DFT results

When lithium niobite (LiNbO2) is calculated with DFT-PBEsol (remark: without LO-TO splitting), the top zone-centre optical mode is 704 cm⁻¹. When CdZn3S3Se [Cm] is calculated with PET-MAD-S 1.6 (machine-learned potential) (remark: without LO-TO splitting), the top zone-centre optical mode is 328 cm⁻¹. When Hf2CoPtSi4 [Pm] is calculated with MACE-MPA-0 (machine-learned potential) (remark: doubtful: it relaxed to a cell whose proportions differ from the given one's by over 8%; without LO-TO splitting), the top zone-centre optical mode is 320 cm⁻¹. When rock salt LiCl is calculated with PET-OMAD-S (machine-learned potential) (remark: without LO-TO splitting), the top zone-centre optical mode is 198 cm⁻¹. In experiments on LiCl (Fm-3m), the highest zone-centre phonon is 201 cm⁻¹ (film, far-infrared transmission). We ran EAM (force field) on Ti2MoCu3 [P3m1] (remark: doubtful: it relaxed to a cell whose proportions differ from the given one's by over 8%; without LO-TO splitting) and found that its top zone-centre optical mode is 271 cm⁻¹. When ScCu2InO4 [C2/m] (+1% uniaxial strain along [001]) is calculated with DFT-PBEsol (remark: without LO-TO splitting), the top zone-centre optical mode is 675 cm⁻¹. When Ag2ZnSnTe4 [I-42m] is calculated with DFT-PBE (remark: without LO-TO splitting), the top zone-centre optical mode is 201 cm⁻¹. When CuAlNI [R3m] is calculated with PET-OMat-S (machine-learned potential) (remark: without LO-TO splitting), the top zone-centre optical mode is 779 cm⁻¹. We ran DFT-PBE on Sc2AgAl [F-43m] (remark: without LO-TO splitting) and found that its top zone-centre optical mode is 244 cm⁻¹. We ran MACE-MPA-0 (machine-learned potential) on CoPtCu2 [Cmmm] (remark: without LO-TO splitting) and found that its top zone-centre optical mode is 239 cm⁻¹. We ran bond-order (force field) on Cd2SeTe [P3m1] (+1.5% biaxial strain in the (0001) plane) (remark: without LO-TO splitting) and found that its top zone-centre optical mode is 211 cm⁻¹. We ran MACE-MPA-0 (machine-learned potential) on MnVC2 [P-6m2] (remark: without LO-TO splitting) and found that its top zone-centre optical mode is 510 cm⁻¹.